Calculated properties

## Si₇Ge₂Sn₅ [R3m, no. 160]
r2SCAN results
lattice constant a: 4.160 Å
lattice constant c: 71.34 Å
density: 4.359 g/cm³
mean distance to the nearest neighbour: 2.477 Å
shortest distance from Sn to its first shell of neighbours: 2.566 Å
longest distance from Sn to its first shell of neighbours: 2.826 Å

## Ba₂ZnCd [Imm2, no. 44]
r2SCAN results
remark: doubtful: the k-mesh, or the interpolation on it, may be too coarse
lattice constant a: 4.052 Å
lattice constant b: 5.851 Å
lattice constant c: 11.58 Å

## Pd5Cu [Cmmm]
r2SCAN results
lattice constant a: 3.866 Å
lattice constant b: 11.64 Å
lattice constant c: 3.854 Å
density: 11.41 g/cm³
mean distance to the nearest neighbour: 2.705 Å

## D0a MoNi₃
r2SCAN results
lattice constant a: 4.198 Å
lattice constant b: 4.977 Å
lattice constant c: 4.419 Å
density: 9.785 g/cm³
mean distance to the nearest neighbour: 2.482 Å
shortest distance from Ni to its first shell of neighbours: 2.474 Å
experiment: a = 5.06 Å (oP8, on the paper's own axes)

## Ga₂SeTe₂ [Imm2, no. 44]
HSE06 results
lattice constant a: 4.148 Å
lattice constant b: 12.21 Å
lattice constant c: 5.993 Å
density: 5.184 g/cm³
mean distance to the nearest neighbour: 2.473 Å
shortest distance from Te to its first shell of neighbours: 2.650 Å

## LaZn₃Al [I4mm, no. 107], -0.8% uniaxial deformation along [110]
r2SCAN results
lattice constant a: 4.329 Å
lattice constant c: 10.48 Å
density: 6.121 g/cm³
mean distance to the nearest neighbour: 2.685 Å
shortest distance from Al to its first shell of neighbours: 2.517 Å
longest distance from Al to its first shell of neighbours: 2.567 Å

## HfV₂WO₁₀ [P4, no. 75]
r2SCAN results
remark: doubtful: the cell's symmetry or starting geometry may have kept it from a lower structure
lattice constant a: 6.856 Å
density: 5.519 g/cm³

## α-KrF₂, at 2 gigapascals
HSE06+D3 results
lattice constant a: 4.017 Å
lattice constant c: 6.444 Å
density: 3.890 g/cm³
mean distance to the nearest neighbour: 1.875 Å
shortest distance from F to its first shell of neighbours: 1.875 Å
longest distance from F to its first shell of neighbours: 1.875 Å
experiment: KrF2 (I4/mmm) at ambient pressure: a = 4.179, c = 6.489 Å (single crystal, 148 K, single-crystal X-ray diffraction); KrF2 (tetragonal) at ambient pressure: density 3.24 g/cm³ (298 K)

## C₃Cl₃N₃ [C2/c, no. 15], at 8 gigapascals
HSE06+D3 results
lattice constant a: 12.18 Å
lattice constant b: 6.962 Å
lattice constant c: 6.496 Å
density: 2.576 g/cm³
mean distance to the nearest neighbour: 1.437 Å
shortest distance from N to its first shell of neighbours: 1.317 Å

## Mn [P6₃/mmc, no. 194]
r2SCAN results
lattice constant a: 2.460 Å
lattice constant c: 11.95 Å
density: 8.739 g/cm³
mean distance to the nearest neighbour: 2.442 Å
shortest distance from Mn to its first shell of neighbours: 2.438 Å
longest distance from Mn to its first shell of neighbours: 2.460 Å
experiment: Mn (α, A12, I-43m): density 7.43 g/cm³ (293 K)

## In₂Si₅ [R-3m, no. 166]
PBEsol results
lattice constant a: 4.267 Å
lattice constant c: 25.32 Å
density: 4.618 g/cm³
mean distance to the nearest neighbour: 2.683 Å

## PtNi₃S₆ [R3, no. 146]
r2SCAN results
lattice constant a: 5.869 Å
lattice constant c: 15.58 Å
density: 6.040 g/cm³
mean distance to the nearest neighbour: 2.298 Å

## Re₄Fe₂PtNi₃ [P4mm, no. 99]
PBEsol results
lattice constant a: 3.068 Å
lattice constant c: 13.41 Å
density: 16.16 g/cm³
mean distance to the nearest neighbour: 2.536 Å

## Si₅Ge₄Sn [Imm2, no. 44], -2.4% uniaxial deformation along [001]
HSE06 results
lattice constant a: 4.007 Å
lattice constant b: 4.013 Å
lattice constant c: 27.57 Å
density: 4.119 g/cm³
mean distance to the nearest neighbour: 2.413 Å
shortest distance from Si to its first shell of neighbours: 2.374 Å

## Sn2BiScSe2S3 [Cm], +1.2% biaxial strain in the (001) plane
HSE06 results
lattice constant a: 13.09 Å
lattice constant b: 5.790 Å
lattice constant c: 9.333 Å
density: 4.989 g/cm³
mean distance to the nearest neighbour: 2.614 Å
shortest distance from Sc to its first shell of neighbours: 2.517 Å

## YRu₃AlBi [P-6m2, no. 187]
PBEsol results
lattice constant a: 5.623 Å
lattice constant c: 4.053 Å
density: 9.396 g/cm³
mean distance to the nearest neighbour: 2.675 Å